DFT results

- AcGeTe6 [Cm]: r2SCAN+D4 average volume per atom 32.6 Å^3/atom
- orthorhombic Ba2ZnO3 [Cmcm]: r²SCAN average volume per atom 18.1 Å^3/atom; vs observed: Ba2ZnO3 (C2/c): volume = 17.36 Å³/atom (diffraction)
- monoclinic HBO2 [Cc]: r2SCAN+D4 average volume per atom 6.9 Å^3/atom; vs observed: HBO2 (P21/c): volume = 8.79 Å³/atom (183 K, diffraction)
- Ba2NiH6 [C2/m]: r²SCAN average volume per atom 14.8 Å^3/atom
- orthorhombic LaYAu [Pnma]: GGA-PBEsol average volume per atom 27.7 Å^3/atom
- tetragonal CaPdH2 [P4/mmm]: r²SCAN average volume per atom 12.0 Å^3/atom
- lithium azide (LiN3) [C2/m]: HSE06 average volume per atom 11.0 Å^3/atom
- tetragonal CsRbH2 [P4/mmm]: r²SCAN average volume per atom 25.3 Å^3/atom
- rhombohedral La2NiMnO6 [R-3]: r2SCAN+U average volume per atom 11.6 Å^3/atom
- hexagonal NaLiO [P63/mmc]: vdW-DF3-opt2 average volume per atom 10.5 Å^3/atom
- rhombohedral Tl2Sn2Te3 [R-3m]: vdW-DF-cx average volume per atom 32.5 Å^3/atom
- cubic TiH [Fm-3m]: r²SCAN average volume per atom 9.1 Å^3/atom
- Pd9Al16 [Fm-3m]: r²SCAN average volume per atom 16.6 Å^3/atom
- brookite (TiO2): r²SCAN average volume per atom 10.7 Å^3/atom; vs observed: volume = 10.72 Å³/atom (diffraction)
- orthorhombic BaCu3TeS2 [Ama2]: r²SCAN average volume per atom 21.9 Å^3/atom
- trigonal LiTiO(BO3) [P3c1]: r²SCAN average volume per atom 11.5 Å^3/atom